DFT results

hexagonal Sr₂CuAgP₂ [P6̄m2] by r2SCAN-L => mean atomic volume 22.2 Å3/atom
monoclinic Sr₂ZnPbS₄ [P2/m] by DFT-LDA => ΔEf -1.46 eV atom⁻¹
cubic V₃In [Pm3̄n] by DFT (PBEsol) => density of states within about 0.2 eV of the Fermi energy 1.948 states/eV per atom, C11 191.2 GPa, C12 156.2 GPa, C44 -14.72 GPa
rhombohedral Ge₃Sn₆C [R3m], at a pressure of 1.5 GPa by HSEsol => calculated Eg 0.00 eV
cubic V₆WSn [Pm3̄], using the V₆WGe cell parameters by DFT (r2SCAN) => e-ph coupling constant 0.403, 300 K electron mean free path 3.082 nm
rhombohedral Cu₂SnCl₆ [R3], -3% (0001) biaxial strain by rVV10 => strain energy 8.853 meV atom⁻¹, average in-plane normal stress (+ tensile, − compressive) -2.178 GPa
orthorhombic TaNb₂Au₆Ga₃ [Cmmm] by DFT (r2SCAN) => mean atomic volume 17.1 Å3/atom
LaYRuPd [F-43m] by PET-OMat-S (machine-learned potential) => B0 86 GPa
orthorhombic NbTa₃ [Immm], at a pressure of 8 GPa by hybrid DFT (HSE06) (remark: without LO-TO splitting) => highest phonon wavenumber at q = 0 (without LO–TO splitting) 213 cm-1
trigonal Y₂O₂Se [P3̄m1], +1.2% (0001) biaxial strain by DFT (r2SCAN) => mean atomic volume 17.6 Å3/atom
orthorhombic Ge₇C [Amm2] by DFT-LDA => mean atomic volume 19.0 Å3/atom
tetragonal Ca₃Ga₂O₆ [I4/mmm] by DFT (PBEsol) => mean atomic volume 12.2 Å3/atom
tetragonal SrNbNO₂ [I4cm], +1% [110] uniaxial strain by r2SCAN0 => calculated Eg^dir 3.885 eV, strain energy 1.046 meV atom⁻¹, uniaxial stress (+ tensile, − compressive) 2.541 GPa [measured: unstrained SrNbNO2 (perovskite, I4/mcm): band gap = 1.8 eV (powder, UV-vis diffuse reflectance spectroscopy)]
orthorhombic TaMo₂N [Cmmm] by DFT (PBEsol) => ΔEf -0.35 eV atom⁻¹
CuAu-ordered CuAlS₂, at a pressure of 9 GPa by DFT (r2SCAN) (remark: without LO-TO splitting) => highest phonon wavenumber at q = 0 (without LO–TO splitting) 498 cm-1 [measured: CuAlS2 (I-42d) at ambient pressure: highest zone-centre phonon = 446 cm⁻¹ (single crystal, 300 K, Raman scattering)]
monoclinic Hg₄STe₃ [Cm] by DFT (r2SCAN) => average nearest-neighbor distance around Te (CN = 4) 2.831 angstrom